According to DFT-PBEsol, In6P3As2Sb (P3m1) has an atomic volume of 27.8 Å3/atom.

According to DFT-PBE, MgPb (No. 51) (-1.5% equibiaxial strain in (001)) has an atomic volume of 26.5 Å3/atom.

According to DFT-PBEsol, NbCrB$_{7}$C (No. 6) has an atomic volume of 7.9 Å3/atom.

At the DFT-PBEsol level, La$_{4}$Pb$_{3}$ (No. 220) shows an atomic volume of 33.2 Å3/atom. In experiments on it, the volume is 33.81 Å³/atom (diffraction).

At the DFT-PBEsol level, ZrS2 (P21/c) (+2.4% biaxial strain in the (001) plane) shows an atomic volume of 20.4 Å3/atom.

According to DFT-PBE, BaPbTi2O6 (Amm2) has an atomic volume of 13.3 Å3/atom.

At the DFT-PBEsol level, IrRhCu6 (P-6m2) (at 4 GPa) shows an atomic volume of 11.9 Å3/atom.

According to MACE-MPA-0 (machine-learned potential), HfZr$_{3}$O$_{8}$ (No. 21) has an atomic volume of 14.8 Å3/atom.

At the PET-OMat-S (machine-learned potential) level, Re$_{3}$Mn$_{3}$Pt$_{2}$ (No. 187) shows an atomic volume of 13.6 Å3/atom.

According to r2SCAN+D3(BJ), zinc-blende cadmium telluride (No. 216) has an atomic volume of 34.4 Å3/atom. Experimentally, it has a volume of 34.01 Å³/atom (diffraction).

According to DFT-PBEsol, MnFe2Co2 (Fmmm) (+1.5% biaxial strain in the (001) plane) has an atomic volume of 11.1 Å3/atom.

According to PET-OMat-S (machine-learned potential), ScInN$_{2}$ (No. 8) has an atomic volume of 12.3 Å3/atom.

According to PET-OMat-S (machine-learned potential), Ag3PS3 (R3c) has an atomic volume of 22.1 Å3/atom.

According to DFT-PBE, GaLuO$_{3}$ (No. 194) has an atomic volume of 13.3 Å3/atom.

At the DFT-PBE level, vacancy-ordered double perovskite potassium hexabromostannate (No. 225) shows an atomic volume of 35.7 Å3/atom.

According to DFT (LDA), CdZnSe$_{2}$ (No. 115) has an atomic volume of 24.1 Å3/atom.

According to DFT-PBEsol, KLaHf2O6 (I-42m) (+3% uniaxial strain along [001]) has an atomic volume of 13.6 Å3/atom.

According to DFT-PBEsol, FeTa2O6 (P42/mnm) (no spin) has an atomic volume of 10.8 Å3/atom. In the lab, FeTa2O6 (P42/mnm) shows a volume of 11.58 Å³/atom (diffraction).

According to PET-MAD-S 1.6 (machine-learned potential), RbAlF4 (Pmmn) has an atomic volume of 13.6 Å3/atom. In the lab, it shows a volume of 13.63 Å³/atom (diffraction).

According to PBE+D3(BJ), cubic SbRb$_{3}$ (No. 225) has an atomic volume of 42.4 Å3/atom.

At the DFT-r2SCAN level, Be12Pt (I4/mmm) (+2.25% uniaxial strain along [001]) shows an atomic volume of 8.6 Å3/atom.

At the DFT (LDA) level, HfSSe (No. 186) shows an atomic volume of 22.3 Å3/atom.

According to DFT-PBEsol, ZrWTaC3 (P3m1) has an atomic volume of 11.2 Å3/atom.

At the PET-OMat-S (machine-learned potential) level, alpha-cesium lead chloride shows an atomic volume of 37.7 Å3/atom. Measurements on CsPbCl3 (Pm-3m) find a volume of 35.22 Å³/atom (diffraction).